MgTiIrGa intermetallic [F-43m], (110) facet, 15.3 Å thin film
functional: r²SCAN+D3(BJ)+SOC
work function: 4.01 eV

W3CrB4 (tungsten chromium boride) [P1]
functional: rev-vdW-DF2
average DOS within approximately ±0.4 eV of the Fermi level: 0.478 states/eV per atom

Zr3Co2PdAl3 intermetallic [P-62m], (10-10) facet, 18.0 Å thin film
functional: r²SCAN+rVV10
average DOS within approximately ±0.2 eV of the Fermi level: 0.675 states/eV per atom

BaPdSb2 [P21/m], neutral B interstitial, 32-atom cell
functional: r²SCAN+SOC
average DOS within approximately ±0.4 eV of the Fermi level: 0.376 states/eV per atom

Hf2Zn [I4/mmm], (100) surface, 11.2 Å film
functional: HSE06
average DOS within approximately ±0.2 eV of the Fermi level: 0.692 states/eV per atom

La6RhZn2 intermetallic [P-62m]
functional: r²SCAN
a-axis length: 8.818 Å
c: 3.891 Å

Ag2AuVSe4 (silver gold vanadium selenide) [P-42m]
functional: PBEsol
calculated bandgap energy: 0.50 eV

MgYSc intermetallic [P4/nmm]
functional: TM
average DOS within approximately ±0.2 eV of the Fermi level: 1.298 states/eV per atom

η-AuSn4 [Ccce], (010) facet, 17.6 Å thin film
functional: r²SCAN
specific surface energy: 0.46 J m⁻²

ordered Ta1.5Nb1.5Pt [R32], (10-10) facet, 8.4 Å thin film
functional: r²SCAN
average DOS within approximately ±0.2 eV of the Fermi level: 0.990 states/eV per atom

V5Cr4Zn intermetallic [P4/mmm], (101) facet, 5.7 Å thin film
functional: r²SCAN+rVV10
average DOS within approximately ±0.2 eV of the Fermi level: 1.113 states/eV per atom

ScInS3 [Cmc21]
functional: rVV10
calculated bandgap energy: 1.49 eV

RbCl2F [Cm], (010) facet, 4.6 Å thin film
functional: HISS
remark: doubtful: it includes the strain energy of another functional's geometry
specific surface energy: 0.10 J m⁻²

Mo15Co intermetallic [Pm-3m], V_Mo× center (site 2 of 4), 32-atom supercell
functional: r²SCAN
remark: doubtful
total spin moment per cell: 4.287 μ_B

UNI, V_U× center in a sheet, 24-atom supercell
functional: PBEsol
remark: doubtful
work function: 4.23 eV

W2V2S7Se [P3m1], neutral vanadium on the W site (site 2 of 2), 36-atom supercell
functional: r²SCAN+D3(BJ)
average outward relaxation of the first-neighbor shell around the defect: -0.053 Å
largest displacement of a host atom: 0.058 Å

Cu3AgCd2I8 (copper silver cadmium iodide) [C2]
functional: PET-OMat-S (machine-learned potential)
B0: 15 GPa

Ba4Mg4AlGa3 intermetallic [I4mm]
functional: PBEsol
E_mix (ref. BaMgGa and BaMgAl, both P4/nmm): 0.963 meV per atom

La5Sn3Br [P63/mcm]
functional: r²SCAN
a-axis length: 9.720 Å
c: 7.022 Å
measured: a = 9.637, c = 6.931 Å

Sr2RuCuO6 (strontium ruthenium copper oxide) [R3]
functional: PBEsol+SOC
highest spin moment of any atom: 1.015 μ_B
maximum on-site orbital magnetic moment (absolute value): 0.055 μ_B

CuO [I4/m], (100) surface, 3.4 Å film
functional: PBEsol
average DOS within approximately ±0.2 eV of the Fermi level: 0.622 states/eV per atom

hexagonal zirconium monoxide, Re_Zr center (3-fold site), 1 of 18 replaced
functional: vdW-DF-cx
average DOS within approximately ±0.4 eV of the Fermi level: 0.255 states/eV per atom

HfGe2 [P6222], (0001) surface, 7.0 Å film
functional: r²SCAN
mean distance to the closest neighbouring atom: 2.705 Å
extent of the slab's atomic coordinates along the surface normal: 4.668 Å
shortest interatomic distance: 2.688 Å

InGa2Al2Sb5 [Cm], (010) surface, 8.8 Å film
functional: r²SCAN
IP: 4.92 eV

Pt5NiP [P4/mmm], Cu substituting for Ni, 1 in 4
functional: PBEsol+DMFT
highest long-lived on-site d-electron moment in the paramagnetic (PM) phase: 0.561 μ_B
largest instantaneous d-shell moment m_inst: 1.068 μ_B

Cu3SbSe4 [I-42m], Mg_Sb center, 1 of 4 replaced
functional: r²SCAN+D3(BJ)
energy of substitution: -1.86 eV

Ca2MnN3 (calcium manganese nitride) [P-1]
functional: PBEsol
magnetization M: 0.01 μ_B/atom

Tl2SeBr6 [I4/m], Se_Br× center (site 1 of 2), 36-atom supercell
functional: PBEsol
calculated max. energy gap near EF: 1.368 eV
calculated HOMO-LUMO energy gap ΔEHL: 0.000 eV

WMoTe2SSe, 2D sheet
functional: PBEsol
remark: doubtful
IP: 5.11 eV

Y2IrNi intermetallic [Fm-3m]
functional: HSE06
average DOS within approximately ±0.4 eV of the Fermi level: 0.423 states/eV per atom

ruthenium tetracarbonyl [Ibam], B_C center (site 1 of 2), 1 of 16 replaced
functional: HSE06
remark: doubtful
total spin moment per cell: 0.000 μ_B
highest spin moment of any atom: 0.000 μ_B

molybdenum diarsenide [C2/m], (110) facet, 12.1 Å thin film
functional: LDA
calculated bandgap energy: 0.00 eV
measured: bulk MoAs2 (C2/m): band gap = 0 eV (a metal, no gap)